DFT results

According to DFT-PBEsol, CrFeO$_{3}$ in R3c has a calculated electronic band gap of 0.51 eV. Experimentally, CrFeO3 (alloy, R-3c) has a band gap of 1.67 eV (diffuse reflectance at room temperature).